First-principles data

At the PET-OMat-S (machine-learned potential) level, GeSiO₄ [P4̄2₁m, No. 113] (pressurized to 2.5 GPa) shows a V/N of 8.8 Å³ per atom.
At the PBEsol level, Sr2ZrTiO6 [Amm2] shows a V/N of 13.1 Å³ per atom.
According to LDA, WMoSe₄ [P6̄m2, No. 187] has a V/N of 19.4 Å³ per atom.
According to PET-MAD-S 1.6 (machine-learned potential), Sn₅S₄Se [Immm, No. 71] ((001) biaxial strain, ε = +1%) has a V/N of 25.6 Å³ per atom.
At the PBEsol level, Al2AsBi [P-4m2] shows a V/N of 27.6 Å³ per atom.
At the PBE level, Nb8CN7 [P-3m1] shows a V/N of 10.8 Å³ per atom.
At the SevenNet-0 (machine-learned potential) level, Ga₂AlInO₆ [R3, No. 146] shows a V/N of 10.4 Å³ per atom.
At the PW91 level, rhombohedral barium titanate shows a V/N of 13.5 Å³ per atom. Experimentally, BaTiO3 (R3m) has a volume of 12.83 Å³/atom (diffraction).
According to PBE, ReSTe [F4̄3m, No. 216] has a V/N of 21.9 Å³ per atom. Measurements on it find a volume of 21.11 Å³/atom (296 K, diffraction).
At the PBE+D3(BJ) level, PtS₂ (platinum disulfide) [P3̄m1, No. 164] shows a V/N of 17.3 Å³ per atom. In the lab, PtS2 (P-3m1) shows a volume of 18.26 Å³/atom (diffraction).
At the PBEsol level, Cs₂CdPbBr₆ [Fm3̄m, No. 225] ((001) biaxial strain, ε = +1%) shows a V/N of 37.0 Å³ per atom.
At the PBE level, ZrTi₂PtSi₄ [Pm, No. 6] (+1.5% uniaxial strain parallel to [010]) shows a V/N of 15.7 Å³ per atom.
At the SevenNet-0 (machine-learned potential) level, HfSnO₄ [P4̄2₁m, No. 113] shows a V/N of 12.7 Å³ per atom.
According to LDA, orthorhombic molybdenum trioxide has a V/N of 11.9 Å³ per atom. In the lab, MoO3 (Pnma) shows a volume of 12.68 Å³/atom (diffraction).
At the PET-OMat-S (machine-learned potential) level, C15b MgCu₄Sn (+1% uniaxial strain parallel to [110]) shows a V/N of 14.8 Å³ per atom.
At the GFN1-xTB (tight binding) level, SnSi₅C₆ [P3m1, No. 156] (pressurized to 1.5 GPa) shows a V/N of 11.5 Å³ per atom.
According to PBE+D3(BJ), VSnSe4 [P-3m1] (+1% uniaxial strain along [11-20]) has a V/N of 22.5 Å³ per atom.
According to PET-OMAD-S (machine-learned potential), Ag5CuSn2 [Pmm2] (-1% biaxial strain in the (100) plane) has a V/N of 17.3 Å³ per atom.
According to PBE+D3(BJ), Hf3S4Se2 [P-3m1] (+1% biaxial strain in the (0001) plane) has a V/N of 22.8 Å³ per atom.
According to PBEsol, Ti3Co3Ge2Si [P-6] has a V/N of 13.0 Å³ per atom.
At the PBEsol level, B₂NP [R3m, No. 160] ((112̄0) biaxial strain, ε = +0.8%) shows a V/N of 8.8 Å³ per atom.
At the PBEsol+D3 level, Na₂SiO₃ (sodium metasilicate) [Cmc2₁, No. 36] ((010) biaxial strain, ε = -2.4%) shows a V/N of 12.3 Å³ per atom. When unstrained Na2SiO3 (Cmc21) is measured, the volume is 12.58 Å³/atom (diffraction).
According to PBEsol, CrZrO₃ [Pnma, No. 62] (remark: not the ground state) has a V/N of 11.6 Å³ per atom.
At the PET-OMat-S (machine-learned potential) level, SnSi₂ [I4/mmm, No. 139] shows a V/N of 19.8 Å³ per atom.